| Crystal | Space group | Case | Functional | Result | measured |
|---|---|---|---|---|---|
| TaAl3 | Pm-3m | on the lattice of TaIr3 | DFT (PBE) | mean NN distance 2.773 Å; average nearest-neighbor distance at the 12-coordinate Al site 2.773 Å | - |
| antifluorite Rb2Se | - | 2 GPa | DFT (r2SCAN) | mean atomic volume 39.2 Å3/atom | Rb2Se (Fm-3m) at ambient pressure: volume 42.97 Å³/atom (diffraction) |